r2SCAN gives a (11-26)-oriented SrGa2As2O7 surface (R32) (remark: perhaps lowered by a distortion) a γ_surf of 0.82 J m-2.
HSE06+D3 gives NbI2Cl2 (Immm) a calculated Eg^dir of 1.85 eV, a ρ_calc of 4.84 g/cm³ and a formation energy ΔEcp relative to the most competing phases of -32 meV atom⁻¹.
r2SCAN+rVV10 gives Zn2InPN4 (Pmn2_1) a bulk modulus K of 185 GPa.
r2SCAN+rVV10 gives ZrSe2S (P2_1/m) a V/N of 22.8 Å³/atom.
r2SCAN gives RbNaZn3O4 (Cm) a calculated electronic band gap of 1.79 eV.
r2SCAN, from the optical spectrum gives 1T-PdS2 (P-3m1) a free-carrier plasma frequency ωp of 3.08 eV.
r2SCAN+U gives Cr3(P2O7)2 (P-1) a calculated Eg^dir of 2.00 eV.
r2SCAN gives MnFeCo2 (P4/mmm) a ΔHf of -0.20 eV/atom.
r2SCAN gives La2CoIrO6 (P2_1/c) a 1/α at 30.4 nm (TDDFT) of 14.1 nm, a 1/α at 58.4 nm (TDDFT) of 7.2 nm, a reflectance at a wavelength of 30.4 nm from time-dependent density functional theory of 2.42 % and a reflectance at a wavelength of 58.4 nm from time-dependent density functional theory of 8.7 %.
r2SCAN, of the electrons alone, at long wavelengths predicts that Mg5ZnO6 (C2/m) has a birefringence magnitude of 0.001 and an index of refraction (n) of 1.798.
r2SCAN gives LuSi2 (Cmcm) a V/N of 18.6 Å³/atom. As measured, LuSi2 (P6/mmm) has a volume of 16.31 Å³/atom (diffraction).
r2SCAN predicts that CaSc2Te4 (C2/m) has a ρ_calc of 4.72 g/cm³, a formation energy ΔEcp relative to the most competing phases of 9 meV atom⁻¹ and an E_coh per atom of 4.32 eV/atom.
r2SCAN predicts that Sc4TiNi5 (P4/mmm) has a ΔHf of -0.44 eV/atom.
r2SCANh predicts that Bi2CuFeO6 (R3) has a largest local moment of 3.77 Bohr magnetons, a volume magnetization μ0M of 0.29 T and an E(lowest non-FM order) − E(FM) of 118 meV per magnetic atom.
r2SCAN gives a (102)-oriented CoPdSn4 surface (P4/mmm) a γ_surf of 0.82 J m-2.
HSE06 predicts that Cd3BeTe4 (I-42m) has a calculated Eg^dir of 1.99 eV, a ρ_calc of 5.64 g/cm³ and a formation energy ΔEcp relative to the most competing phases of 23 meV atom⁻¹.
r2SCAN predicts that Pd7Te (Fm-3m) has a spectral width of the hyperbolic region of 0.00 eV, a CIE 1976 a,b chroma of 7, a CIE 1976 lightness (L*) of 84, a red–green coordinate a* of -2, a b* component in CIE L*a*b* color space of 7 and a minimum principal-axis plasma energy ħω_p,min of 2.73 eV.
r2SCAN gives a (110)-oriented CdIn2Pb3 surface (Cmmm) a work function Φ of 3.90 eV.
Boltzmann equation in PET-OMat, on a structure that the potential relaxed and DFT didn't gives Mg4VO5 (C2/m) (temperature: 300) (remark: without scattering by spins) a MLIP-BTE ⟨κ_lat⟩ at room temperature of 20.34 W/m-K, a κL along the highest-κL direction (BTE, MLIP, 300 K) of 25.17 W/m-K, a lattice contribution to the thermal conductivity at room temperature, minimized over direction (Boltzmann equation, ML interatomic potential) of 15.55 W/m-K, a max/min LTC anisotropy at room temperature (MLIP-BTE) of 1.62, an isotopically pure mean κL at room temperature (MLIP, BTE) of 21.25 W/m-K and a MLIP lattice thermal conductivity in the a direction at room temperature from the phonon BTE of 19.88 W/m-K.
r2SCAN gives Ti2ZnIn (P4/mmm) a largest local moment of 0.99 Bohr magnetons, a volume magnetization μ0M of 0.00 T, a magnitude of the spin polarization at the Fermi level of 0.00 % and an E(lowest non-FM order) − E(FM) of -36 meV per magnetic atom.
r2SCAN gives CaZn (Cmcm) a ρ_calc of 3.36 g/cm³, a formation energy ΔEcp relative to the most competing phases of -4 meV atom⁻¹, an E_coh per atom of 2.03 eV/atom and a D(EF) of 0.75 per eV per atom. When it is measured, the density is 3.23 g/cm³ (CrB type, X-ray density, X-ray diffraction).
PBE0 predicts that Sr3Al2O6 (I4/mmm) has an εs of 12.5.
PBEsol, with the gap widened to HSE06's predicts that CuPt-ordered GaAs0.5P0.5 has an electronic dielectric constant with a scissor shift to the HSE06 band gap of 10.0 and a static dielectric constant ε0 with a scissor correction to the HSE06 gap of 12.0.
r2SCAN predicts that Y2Mg3In3 (Pmmm) has a r2SCAN square-wire resistivity ρ (w = 8 nm, T = 300 K, any SOC correction included) of 36.2 μΩ·cm, a τ_Drude (300 K, r2SCAN, SOC-corrected where applicable) of 14.7 fs, an electrical resistivity due to phonon scattering at 77 K in the Ziman approximation, using r2SCAN with any correction for spin-orbit interaction of 3.10 μΩ·cm, a plasma energy ħω_p calculated with r2SCAN, including any SOC shift of 4.39 eV, a temperature coefficient of the phonon-limited resistivity at room temperature of 0.354 % per K and a ratio of worst-direction to best-direction resistivity in r2SCAN, after any SOC correction of 1.08.